Computed values

Within PBEsol, SnPtS4 (Imma) is found to have a cell length a of 7.107 Å, a lattice constant b of 7.313 Å and a lattice constant c of 10.10 Å.

Within PBE, the (11-20) surface of ordered In0.5Al0.5P0.5Sb0.5 (P3m1) (film thickness 8.5 Å) is found to have an ionisation energy of 4.86 eV.

Ta2Nb3VN6 (P3) was studied in BLYP, where its volume equals 11.7 Å^3/atom.

Within PBEsol, a neutral nickel-on-aluminum antisite defect in CoNi3Al4 (Im-3m) (32-site supercell) is found to have a mean density of states in a window of roughly ±0.4 eV centred on EF of 0.544 states/eV per atom, an electron spin polarization in an energy window around EF of -8.75 % and a largest local spin magnetic moment μ_spin of 0.650 μ_B.

The (100) surface of beta-Ga2O3 (C2/m) (film thickness 18.2 Å) was studied in PBE+D4, where its computed lowest direct band-gap energy E_dir equals 1.973 eV. Experiment gives bulk Ga2O3 (β, C2/m) a smallest direct gap of 4.9 eV (ARPES).

NaAgPdH4 (I-4m2) was studied in r2SCAN, where its volume equals 11.3 Å^3/atom.

Within PBE, ScAlO3 (R32) (remark: doubtful) is found to have a hole conductivity effective mass (directional harmonic mean) of 1.825 mₑ.

Within PET-MAD-S 1.6 (machine-learned potential), ordered Mg2Si0.25Ge0.75 (Pm-3m) is found to have a polycrystalline shear wave velocity of 4.053 km/s and a Debye characteristic temperature from elastic data of 478.6 K.

The (001) surface of CeFeNiSi (Cmcm) (8.0 Å film) was studied in PBE (remark: doubtful), where its surface energy per unit area equals 1.65 J/m^2.

Within PET-OMat-S (machine-learned potential), a niobium-on-hafnium substitution in ordered BaHf0.5Zr0.5O3 (P4/mmm) (1 of 4 replaced) is found to have a substitution energy of 2.90 eV.

Within PBEsol, a (110) surface slab of Cr2Al (about 8 Å thick, with silicon in place of the outermost aluminum) is found to have a vacuum work function of 4.78 eV.

The (010) surface of C54 TiSi2 (film thickness 10.2 Å) was studied in PET-OMat-S (machine-learned potential), where its surface energy per unit area equals 1.85 J/m^2.

Ca2ZnN2 (I4/mmm) was studied in HSEsol, where its computed bandgap equals 1.63 eV. As measured, Ca2ZnN2 (I4/mmm) has a band gap of 1.6 eV (crystalline Ca2ZnN2, powder).

Within r²SCAN+D4, the (11-20) surface of ordered In0.6Al0.4P0.6As0.4 (R3m) (film thickness 6.1 Å) (remark: doubtful: it includes the strain energy of another functional's geometry) is found to have a surface energy per unit area of 0.84 J/m^2.

Within PBE, WReS2TeSe (Pm) is found to have a mean density of states in a window of roughly ±0.4 eV centred on EF of 0.405 states/eV per atom.

The (110) surface of hafnon (HfSiO4) (film thickness 9.4 Å) was studied in HSE06@PBE, where its ionisation energy equals 9.17 eV.